* Nb3Ta3PtAl (space group R3): SCAN calculated energy gap 0.00 eV
* CoNbS4, free-standing 2D crystal, +1.5% uniaxial strain along the shortest lattice vector: HSE06 (remark: doubtful: the step to a band edge, which was taken from another method's bands, may not hold here) calculated energy gap 1.18 eV
* rock-salt NaBr (space group Fm-3m), +2.4% biaxial strain in the (001) plane: HSE06@PBE calculated energy gap 5.05 eV [experiment: unstrained NaBr (rock-salt, Fm-3m): band gap = 7.5 eV (approximate)]
* CdZnSSe (space group Pmm2): LDA calculated energy gap 1.01 eV [experiment: Cd0.5Zn0.5S0.5Se0.5 (wurtzite, P63mc): band gap = 2.45 eV (film, 300 K, optical transmission)]
* MgLa2Ni2 (space group No. 127), under biaxial strain of +2% in the (001) plane: r²SCAN calculated energy gap 0.00 eV
* ordered Si0.5Ge0.25Sn0.25 (space group No. 115): SCAN calculated energy gap 0.39 eV
* ordered LiTa0.5Nb0.5O3 (space group No. 5): HSE06@PBE calculated energy gap 5.78 eV
* willemite-II Si3N4, +2.25% [001]/[110] shear strain: GFN1-xTB (tight binding) calculated energy gap 4.53 eV [experiment: unstrained Si3N4 (amorphous): band gap = 5.0 eV (298 K)]
* ordered InGa0.5Al0.5O3 (space group No. 187): HSE06 calculated energy gap 3.22 eV
* Ga2AsCl (space group P-6m2): vdW-DF-C09 calculated energy gap 0.00 eV
* clinopyroxene MgGeO3, uniaxially strained by +3.6% along [001]: HSE06@PBE calculated energy gap 4.35 eV [experiment: unstrained MgGeO3 (Pbca): optical gap = 5.68 eV (polycrystal, 295 K, diffuse reflectance)]
* YIn3 (space group No. 221), in the YTl3 lattice: GGA-PBEsol calculated energy gap 0.00 eV [experiment: unstrained YIn3 (L1_2, Pm-3m): band gap = 0 eV (a metal, no gap)]